Simulation summary

Formula & Symmetry & Case & Theory & Remark & Result & lab value \\
\hline
AuLiCuPSe4 & I-4 & - & DFT (PBEsol) & - & E$_{form}$ -0.27 eV/atom & - \\
orthorhombic Pb$_2$HfTiO$_6$ & Imm2 & - & DFT (PBEsol) & - & unit-cell edge length a 5.389 Å; cell length b 5.409 Å; cell parameter along the c axis 9.619 Å; crystallographic density D$_x$ 8.726 g/cm3; average nearest-neighbor distance 2.052 Å; smallest first-neighbour distance of oxygen 1.861 Å & - \\
hexagonal ScCu$_2$Al$_3$ & P6/mmm & - & hybrid DFT (HSE06) & - & E$_{form}$ -0.37 eV/atom & - \\
monoclinic HfPt$_5$ & P2/m & - & MACE-MPA-0 (machine-learned potential) & - & volume 16.2 Å³/atom & - \\
trigonal SrLaPd$_2$Sb$_2$ & P$\bar{3}$m1 & - & SevenNet-l3i5 (machine-learned potential) & - & E$_{form}$ -1.05 eV/atom & - \\
MgHg2ZnTe4 & P-4m2 & - & DFT (r2SCAN) & without LO-TO splitting & highest Γ-point phonon frequency 270 cm-1 & - \\
triclinic Na$_2$AsPS$_4$ & P1 & - & DFT (r2SCAN) & - & conduction-band effective mass 0.71 m0 & - \\
Hf3TaCN3 & P4/mmm & - & DFT (PBEsol) & - & elastic stiffness coefficient c$_{33}$ 641.1 GPa; elastic stiffness coefficient c$_{44}$ 135.3 GPa; Hill-averaged Poisson ratio 0.240; polycrystalline longitudinal sound velocity 6.186 km/s; transverse elastic wave velocity in the polycrystal 3.619 km/s; elastic Debye temperature θ$_D$ 532.4 K & - \\
orthorhombic Ga$_2$AsSb & Pmm2 & - & hybrid DFT (HSE06) & - & computed band gap 0.53 eV & GaAs0.5Sb0.5 (alloy, F-43m): band gap 0.81 eV \\
chalcopyrite InGaP$_2$ & - & - & MACE-MPA-0 (machine-learned potential) & - & volume 23.7 Å³/atom & - \\
rhombohedral HgCd$_4$Se$_2$Te$_3$ & R3m & - & hybrid DFT (HSE06) & - & volume 32.8 Å³/atom & - \\
stannite Cu2ZnGeS4 & I-42m & - & DFT (PBEsol) & - & volume 18.2 Å³/atom & - \\
triclinic bismuth disulfide & P$\bar{1}$ & on the lattice of BiSe2 & rVV10 & - & computed band gap 0.66 eV & unstrained BiS2 (C2/m): optical gap 1.1 eV (at an unstated temperature, by UV-Vis-NIR spectroscopy) \\
Ta2PtAl3 & P3m1 & - & hybrid DFT (HSE06) & - & computed band gap 0.00 eV & - \\
tetragonal AgIn$_2$ & P4/mmm & - & AM05 & - & density of electronic states g(E) within roughly 0.2 eV on either side of the Fermi level 0.327 states/eV per atom & - \\
LaNiSn & P63/mmc & - & hybrid DFT (HSE06) & - & volume 23.6 Å³/atom & - \\
monoclinic trihafnium tetranitride & C2/m & - & SevenNet-l3i5 (machine-learned potential) & - & volume 13.3 Å³/atom & Hf3N4 (I-43d): volume 10.75 Å³/atom (diffraction) \\
cubic TiTa$_2$Mo & Fm$\bar{3}$m & on the lattice of TiV2Mo & optB88-vdW & - & density of electronic states g(E) within roughly 0.2 eV on either side of the Fermi level 1.221 states/eV per atom; mean magnitude of the group velocity on the Fermi surface 5.396 10⁵ m/s & - \\
B3P2N & Cmcm & - & DFT (LDA) & - & bulk modulus K 92 GPa & - \\
orthorhombic Ta$_3$Nb$_2$Mo & Cmmm & - & TM & - & E$_{form}$ -0.06 eV/atom & - \\
triclinic Sn$_5$Pb$_3$O$_{12}$ & P1 & - & hybrid DFT (HSE06) & doubtful: it includes the strain energy of another functional's geometry & ΔH$_{mix}$ relative to Pb$_2$O$_3$ (P21/c) and Sn$_2$O$_3$ (P21/c) 65.58 meV per atom & - \\
trigonal RbLiHgF$_6$ & P312 & - & TPSS & doubtful: it includes the strain energy of another functional's geometry & E$_{form}$ -1.74 eV/atom & - \\
cubic Nb$_2$CrMn & Fm$\bar{3}$m & +2% uniaxial strain along [001] & hybrid DFT (HSE06) & - & computed band gap 0.00 eV & - \\
monoclinic ScAg$_3$As$_2$O$_8$ & C2/m & +1% uniaxial strain along [010] & MACE-MPA-0 (machine-learned potential) & - & volume 14.2 Å³/atom & - \\